{"formula": "LiHg2GaTe4", "sg": "I-42m", "xc": "PET-MAD-S 1.6 (machine-learned potential)", "enthalpy of formation [eV atom⁻¹]": -0.5}
{"formula": "ordered In0.25Al0.75P", "sg": "R3m", "case": "point defect V_{P}^{0} (site 3 of 4), 32-atom cell", "xc": "DFT-PBEsol", "remark": "doubtful: the moment doesn't fit the electron count, so bands are partly filled on this k-mesh", "computed energy of the lowest unoccupied state relative to the highest occupied state [eV]": 0.000}
{"formula": "Ni3Cu5", "sg": "Cmmm", "xc": "PET-OMat-S (machine-learned potential)", "G_Hill [GPa]": 63.47, "Hill-averaged Young's modulus [GPa]": 169.0, "Poisson's ratio ν_H in the Hill approximation": 0.331, "longitudinal wave velocity of the polycrystalline aggregate [km/s]": 5.272, "transverse elastic wave velocity in the polycrystal [km/s]": 2.649, "Debye temperature derived from elastic moduli [K]": 393.8}
{"formula": "Ti2Nb2GaC3", "sg": "P63/mmc", "xc": "DFT (r2SCAN)", "density of states N(E) averaged over approximately E_F ± 0.4 eV [states/eV per atom]": 0.426}
{"formula": "ordered Na0.5Li0.5TaS2", "sg": "P-3m1", "xc": "SevenNet-0 (machine-learned potential)", "remark": "without LO-TO splitting", "highest phonon wavenumber at q = 0 (without LO–TO splitting) [1/cm]": 381}
{"formula": "GeTe2", "sg": "C2/c", "case": "(001) surface, 17.2 Å film", "xc": "DFT-PBEsol", "surface energy γ [J/m²]": 0.4}
{"formula": "La3In2Ga2(010) surface", "sg": "C2/m", "case": "8.3 Å film", "xc": "PET-OMat-S (machine-learned potential)", "surface energy γ [J/m²]": 0.8}
{"formula": "BaZnIn3", "sg": "I4mm", "case": "point defect V_{Ba}^{0}, 25-atom cell, from the pure elements", "xc": "DFT (LDA)", "remark": "doubtful: it includes the strain energy of another functional's geometry", "E_f [eV]": 3.7}
{"formula": "Ga2AlAs2P", "sg": "F222", "xc": "SevenNet-0 (machine-learned potential)", "enthalpy of formation [eV atom⁻¹]": 0.0}
{"formula": "Pt5NiAs", "sg": "Pmmm", "case": "point defect Ga_{As}, 1 in 4", "xc": "DFT (r2SCAN)", "total spin magnetic moment of the cell [μ_B]": 0.000}
{"formula": "TaWC2", "case": "(11-20)-oriented film, about 7 Å thick", "xc": "DFT (r2SCAN)", "E_vac − E_F [eV]": 4.4}
{"formula": "Sc2C3N6", "sg": "C2/m", "xc": "BLYP", "atomic volume [Å^3/atom]": 12}
{"formula": "Mg5Rh4Pt(110) surface", "sg": "P4/mmm", "case": "4.4 Å film", "xc": "hybrid DFT (HSE06)", "E_vac − E_F [eV]": 3.8}
{"formula": "CoGa4Al", "sg": "I4/mcm", "case": "neutral Ga vacancy, 24-atom cell", "xc": "hybrid DFT (HSE06)", "density of states N(E) averaged over approximately E_F ± 0.4 eV [states/eV per atom]": 0.296}
{"formula": "Ba4Ca3Mg", "sg": "P4/mmm", "case": "point defect H_{i}^{0}, 32-atom cell", "xc": "MVS", "density of states N(E) averaged over approximately E_F ± 0.4 eV [states/eV per atom]": 1.248}
{"formula": "MgHf2Ni2", "sg": "P4/mbm", "case": "(100) surface, 7.2 Å film", "xc": "vdW-DF-cx", "E_vac − E_F [eV]": 4.1}
{"formula": "YAu2Al2", "sg": "I4/mmm", "case": "point defect V_{Al}^{0}, 25-atom cell, from the pure elements", "xc": "DFT-PBEsol", "E_f [eV]": 1.8}
{"formula": "L12 Pt3In", "sg": "Pm-3m", "case": "(311) surface, 7.2 Å film", "xc": "hybrid DFT (HSE06)", "density of states N(E) averaged over approximately E_F ± 0.2 eV [states/eV per atom]": 0.472}
{"formula": "chalcopyrite silver aluminum selenide", "sg": "I-42d", "case": "point defect Cd_{Al}, 1 in 10", "xc": "HLE17", "computed largest gap near E_F [eV]": 2.132, "computed energy of the lowest unoccupied state relative to the highest occupied state [eV]": 0.000, "experiment": "undoped AgAlSe2 (I-42d): band gap 2.55 eV"}
{"formula": "Sr2Sc2Bi2S", "sg": "I4/mmm", "case": "(100) surface, 7.3 Å film", "xc": "hybrid DFT (HSE06)", "density of states N(E) averaged over approximately E_F ± 0.2 eV [states/eV per atom]": 0.435}
{"formula": "Zr2Pt2GaBi(110) surface", "sg": "I-42d", "case": "8.9 Å film", "xc": "r2SCAN+rVV10", "computed E_gap [eV]": 0.0}
{"formula": "CaMgSn6", "sg": "P4/mmm", "xc": "HSEsol", "density of states N(E) averaged over approximately E_F ± 0.4 eV [states/eV per atom]": 0.397}
{"formula": "ZrPdAg", "sg": "P4/nmm", "case": "Hf substituting for Zr, 1 in 8", "xc": "DFT (r2SCAN)", "density of states N(E) averaged over approximately E_F ± 0.4 eV [states/eV per atom]": 0.595}
{"formula": "hexagonal promethium oxide", "case": "point defect Li_{i}^{0}, 30-atom cell, Pm-rich", "xc": "SevenNet-l3i5 (machine-learned potential)", "E_f [eV]": 1.3}
{"formula": "Pt6CuSb", "sg": "Fm-3m", "case": "point defect In_{Sb}, 1 in 4", "xc": "GAM", "density of states N(E) averaged over approximately E_F ± 0.4 eV [states/eV per atom]": 0.808}
{"formula": "ordered Ba0.5Ca0.5Au(110) surface", "sg": "Fm-3m", "case": "10.7 Å film", "xc": "DFT (LDA)", "remark": "doubtful", "density of states N(E) averaged over approximately E_F ± 0.2 eV [states/eV per atom]": 0.651}
{"formula": "LaZnNiGe2", "sg": "I-4m2", "xc": "DFT (LDA)", "computed E_gap [eV]": 0.0}
{"formula": "Zr4CO", "sg": "Pnc2", "xc": "DFT-PBEsol", "density of states N(E) averaged over approximately E_F ± 0.4 eV [states/eV per atom]": 0.746}
{"formula": "CsK2Li3Se3O12", "sg": "Imm2", "xc": "r2SCAN+D3(BJ)-ATM", "remark": "doubtful", "directionally averaged hole effective mass (harmonic mean) [mₑ]": 2.674}
{"formula": "HfSn2S3Se3", "case": "point defect Pb_{Sn} (next to 4 S and 2 Se) in a sheet, 25% Pb", "xc": "DFT (LDA)", "ionization energy [eV]": 6.3}
{"formula": "Fe5Al", "sg": "C2/m", "case": "point defect Ni_{Fe} (next to 8 Fe), 1 in 20", "xc": "DFT-PBEsol", "density of states N(E) averaged over approximately E_F ± 0.4 eV [states/eV per atom]": 1.054, "spin polarization around the Fermi energy [%]": -20.21, "total spin magnetic moment of the cell [μ_B]": 37.61, "maximum local spin moment [μ_B]": 2.229}
{"formula": "CaPt7Bi2P2", "sg": "I4/mmm", "case": "Co substituting for Pt (12-fold site), 1 in 14", "xc": "DFT-PBEsol", "ΔE_sub [eV]": 2.0}